1. spinel LiTi2O4 (space group Fd-3m): AM05 v_L 7.80 km/s, shear-wave speed 4.30 km/s, θ_Debye 650 K; vs experiment: Debye temperature = 700 K (normal spinel, ceramic, 0 K, calorimetric, heat-pulse calorimetry)
2. palladium(II) selenide (space group P42/mbc): OFR2 V/N 19.7 Å^3/atom; vs experiment: volume = 19.50 Å³/atom (153 K, diffraction)
3. Cd4As2I3 (space group Pa-3): optB88-vdW a-axis length 13.173 Å; vs experiment: a = 12.993 Å (diffraction)
4. chalcopyrite copper gallium sulfide: optB86b-vdW V/N 18.8 Å^3/atom; vs experiment: volume = 18.72 Å³/atom (diffraction)
5. wolframite-type MgMoO4 (space group P2/c): B3LYP computed band gap 4.30 eV; vs experiment: MgMoO4 (C2/m): optical gap = 4.97 eV (the energy at which the edge's Urbach tails converge, from 100 to 500 K, by optical absorption, on a single crystal)
6. tantalum nickel sulfide (space group Cmcm): DFT (PBE) V/N 22.1 Å^3/atom
7. Bi6Cu3S10I (space group Pnma), on the r2SCAN structure: r²SCAN0 computed direct band gap 2.17 eV
8. rock-salt CaO (space group Fm-3m), on the r2SCAN structure: CAM-B3LYP computed direct band gap 9.01 eV; vs experiment: smallest direct gap = 6.88 eV (NaCl structure, 2 K, at X)